{"compound": "AlNb4C3 MAX phase", "system": "+2.4% shear strain between [1-100] and [11-20]", "method": "PBE", "mean distance to the nearest neighbour [Å]": 2.274, "shortest distance from C to its first shell of neighbours [Å]": 2.153, "longest distance from C to its first shell of neighbours [Å]": 2.265}
{"compound": "SnZrSr2O6", "space_group": "P4/mmm", "system": "at 6 GPa", "method": "PBEsol", "lattice constant a [Å]": 5.711, "lattice constant c [Å]": 4.066, "density [g/cm³]": 6.025, "mean distance to the nearest neighbour [Å]": 2.184, "mean distance from the Zr site to its 6 nearest neighbours [Å]": 2.032}
{"compound": "Ti2ZrSr3O9", "space_group": "P4/mmm", "system": "+0.8% biaxial strain in the (001) plane", "method": "PBE", "energy relative to the unstrained cell [meV/atom]": 1.707, "mean in-plane stress, positive in tension [GPa]": 2.693}
{"compound": "rock-salt silver fluoride", "system": "+2.4% uniaxial strain along [001], other dimensions held", "method": "optB88-vdW", "remark": "doubtful", "lowest optical phonon at the zone centre (negative if imaginary) [cm⁻¹]": 132.5}
{"compound": "Ni2CoGe6", "space_group": "Immm", "method": "PET-OMat-S (machine-learned potential)", "formation energy [eV/atom]": -0.17}
{"compound": "TiZr2N3", "space_group": "P-3m1", "system": "-1.5% biaxial strain in the (0001) plane", "method": "LDA", "density of states within about 0.2 eV of the Fermi level [states/eV per atom]": 0.337}
{"compound": "vacancy-ordered double perovskite cesium zirconium iodide", "method": "PET-MAD-S 1.6+D3(BJ) (machine-learned potential)", "volume [Å³/atom]": 43.0}
{"compound": "CuPt-type AlInP2", "system": "-1.5% biaxial strain in the (0001) plane", "lab value": "Al0.5In0.5P (alloy, F-43m): smallest direct gap 2.69 eV (film, 5 K)", "method": "HSE06@PBE", "theoretical band gap [eV]": 1.93}
{"compound": "Ti2ZrSe6", "system": "sheet", "method": "PBEsol", "work function [eV]": 5.36}
{"compound": "potassium hexabromoplatinate(IV) (K2PtBr6)", "space_group": "Fm-3m", "system": "at 2 GPa", "method": "SCAN", "electron effective mass [m_e]": 0.33}
{"compound": "Ta3SbS10", "space_group": "Pm", "method": "PBE", "remark": "doubtful: the gap is so narrow that the bands may be inverted", "electron effective mass [m_e]": 1.20}
{"compound": "4H-SiC", "space_group": "P63mc", "system": "+3% biaxial strain in the (0001) plane", "lab value": "unstrained SiC (4H, P63mc): electron mass 0.4 m_e (per valley with 3 valleys, used for Richardson constant on (0001))", "method": "PBE", "electron effective mass [m_e]": 0.34}
{"compound": "HgCdS2", "space_group": "P3m1", "system": "-3.6% biaxial strain in the (10-10) plane, other dimensions held", "method": "PBEsol", "lowest optical phonon at the zone centre (negative if imaginary) [cm⁻¹]": 16.33}
{"compound": "magnesium fluoride (MgF2)", "space_group": "Pnma", "lab value": "MgF2 (sellaite, rutile type, P42/mnm): density 3.177 g/cm³ (291 K, X-ray diffraction)", "method": "PBE", "density [g/cm³]": 3.165, "mean distance to the nearest neighbour [Å]": 1.970, "lattice constant a [Å]": 5.145, "lattice constant b [Å]": 3.456, "lattice constant c [Å]": 7.353, "mean distance from the Mg site to its 7 nearest neighbours [Å]": 2.161}
{"compound": "vacancy-ordered double perovskite cesium tellurium chloride", "system": "-2.4% uniaxial strain along [110], other dimensions held", "method": "PBE", "remark": "doubtful", "hole mass (harmonic mean over directions) [m_e]": 2.479}
{"compound": "GeSn2N4", "space_group": "P2_1/m", "method": "PET-OMat-S (machine-learned potential)", "lowest optical phonon at the zone centre (negative if imaginary) [cm⁻¹]": -99.65}
{"compound": "CdSnGe2O7", "space_group": "C2", "system": "+1% uniaxial strain along [100]", "method": "r2SCAN", "electron effective mass [m_e]": 0.27}
{"compound": "Zn3Cd2MgO6", "space_group": "P3m1", "method": "MACE-MPA-0 (machine-learned potential)", "shear modulus (Hill average) [GPa]": 29.89, "Young's modulus (Hill average) [GPa]": 82.07, "elastic constant C11 [GPa]": 146.0, "elastic constant C12 [GPa]": 83.03, "elastic constant C13 [GPa]": 83.62, "elastic constant C33 [GPa]": 181.5}
{"compound": "nickel oxide (NiO)", "space_group": "P4_2/mmc", "lab value": "NiO (bunsenite, Fm-3m): bulk modulus 205 GPa (single crystal, 298 K, adiabatic)", "method": "PET-OMat-S (machine-learned potential)", "bulk modulus [GPa]": 141}
{"compound": "Cd3B2Si3C2", "space_group": "P-6m2", "method": "PBE", "volume [Å³/atom]": 14.8}
{"compound": "PtHf4S8TeSe", "system": "two-dimensional crystal, +0.75% biaxial strain in its plane", "method": "PBE", "mean distance to the nearest neighbour [Å]": 2.541, "height between the outermost atoms [Å]": 3.602, "shortest distance from Se to its first shell of neighbours [Å]": 2.653, "longest distance from Se to its first shell of neighbours [Å]": 2.721}
{"compound": "beta-cobalt", "lab value": "saturation moment per atom 1.7 μB (fcc, bulk phase value)", "method": "PBEsol", "magnetic moment [μB/atom]": 1.60}
{"compound": "CsYHgSe3", "space_group": "Cmcm", "system": "+1% biaxial strain in the (001) plane", "method": "PBEsol", "hole mass (harmonic mean over directions) [m_e]": 0.399, "energy relative to the unstrained cell [meV/atom]": 0.989, "mean in-plane stress, positive in tension [GPa]": 0.547}
{"compound": "GaIn2N3", "space_group": "P3m1", "system": "-4.5% biaxial strain in the (0001) plane", "method": "PBEsol", "lattice constant a [Å]": 3.263, "lattice constant c [Å]": 17.24, "density [g/cm³]": 7.134, "mean distance to the nearest neighbour [Å]": 2.012, "shortest distance from Ga to its first shell of neighbours [Å]": 1.907, "longest distance from Ga to its first shell of neighbours [Å]": 1.987}